First-principles data

Formula & Symmetry & Case & lab value & Functional & Volume [A^3/atom] \\
\hline
YSc$_{3}$InN$_{5}$ & #160 & - & - & PBEsol & 12.1 \\
ordered LiNb$_{0.5}$Ta$_{0.5}$O$_{3}$ & #146 & - & - & SevenNet-0 (machine-learned potential) & 11.6 \\
Fe$_{2}$PtNi & #47 & - & - & RPBE & 13.1 \\
Ge & I4/mmm & - & Ge (Fd-3m): volume 22.64 Å³/atom (298 K, diffraction) & r²SCAN & 18.7 \\
zinc blende indium(III) arsenide & - & under biaxial strain of +2% in the (001) plane & unstrained InAs (F-43m): volume 27.79 Å³/atom (diffraction) & PBE & 29.9 \\
PdCo$_{2}$Si$_{6}$ & #164 & under biaxial strain of -3% in the (10$\bar{1}$0) plane & - & PET-OMAD-S (machine-learned potential) & 13.1 \\
GaAlO$_{3}$ & #140 & - & - & PBEsol & 9.4 \\
ordered Ga$_{0.5}$Al$_{0.5}$Sb & #8 & uniaxial strain ε = +1.5% along [010] & - & r²SCAN & 29.4 \\
B2 ruthenium aluminide & #221 & - & volume 13.39 Å³/atom (diffraction) & PBEsol & 13.2 \\
Pb$_{2}$BiTaO$_{6}$ & #123 & - & - & BLYP & 16.5 \\
rhodium sesquioxide (Rh$_{2}$O$_{3}$) & #167 & under biaxial strain of +1.5% in the (10$\bar{1}$0) plane & - & PBE & 11.1 \\
RuCoPd$_{2}$Si$_{8}$ & #99 & - & - & PBEsol & 14.6 \\